{"compound": "CuMg", "space_group": "Pm-3m", "system": "+2.25% shear strain between [001] and [110]", "method": "r2SCAN", "average nearest-neighbour interatomic distance [Å]": 2.669, "minimum first-shell coordination distance d_min of Mg [Å]": 2.669, "longest center-to-vertex distance in the Mg coordination polyhedron [Å]": 2.727}
{"compound": "MgP₂Mo₂O₁₀", "space_group": "P1, triclinic", "method": "r2SCAN", "remark": "doubtful: it includes the strain energy of another functional's geometry", "enthalpy of formation [eV/atom]": -2.40}
{"compound": "Y2Al3BN6", "space_group": "Cm", "system": "at 1.5 GPa", "method": "r2SCAN", "calculated E_g^dir [eV]": 2.669}
{"compound": "In₂GaPAs₂", "space_group": "P4̄m2, tetragonal", "system": "-1% (001) biaxial strain", "method": "PET-MAD-S 1.6+D3(BJ) (machine-learned potential)", "average volume per atom [Å^3/atom]": 24.9}
{"compound": "MnFeNi₆", "space_group": "P4/mmm, tetragonal", "system": "+0.8% (001) biaxial strain", "method": "PET-OMat-S (machine-learned potential)", "E(ε) − E(0) [meV atom⁻¹]": 0.979, "half-trace of the in-plane stress tensor (compression negative) [GPa]": 1.729}
{"compound": "MgTiO3", "space_group": "C2/c", "method": "PBEsol", "average volume per atom [Å^3/atom]": 11.4, "lab value": "MgTiO3 (R-3): volume 10.26 Å³/atom (diffraction)"}
{"compound": "macedonite (PbTiO₃)", "method": "PBEsol0", "calculated E_gap [eV]": 3.57}
{"compound": "h-YFeO₃", "space_group": "P6₃/mmc, hexagonal", "system": "+1.5% (0001) biaxial strain", "method": "SCAN", "remark": "not the ground state", "magnetization M [μB/atom]": 1.00}
{"compound": "NbSe2", "system": "sheet, on the lattice of NbS2", "method": "PBEsol", "density of electronic states g(E) within roughly 0.2 eV on either side of the Fermi level [states/eV per atom]": 0.915}
{"compound": "ordered Mg₀.₅Zn₀.₅O", "space_group": "P4/mmm, tetragonal", "system": "-1% axial strain in the [100] direction", "method": "LDA", "lattice parameter c [Å]": 4.205, "calculated density [g/cm3]": 5.495, "average nearest-neighbour interatomic distance [Å]": 2.091, "minimum first-shell coordination distance d_min of Mg [Å]": 2.091, "longest center-to-vertex distance in the Mg coordination polyhedron [Å]": 2.102, "mean lateral strain ε_lat [%]": 0.261}
{"compound": "SrPbHf₂O₆", "space_group": "Pmm2, orthorhombic", "method": "PBE0@PBE", "calculated E_gap [eV]": 5.46}
{"compound": "Ti₃Ta₃C₄Si₂", "space_group": "P3m1, trigonal", "system": "+1.5% (101̄0) biaxial strain", "method": "PBEsol", "average volume per atom [Å^3/atom]": 12.4}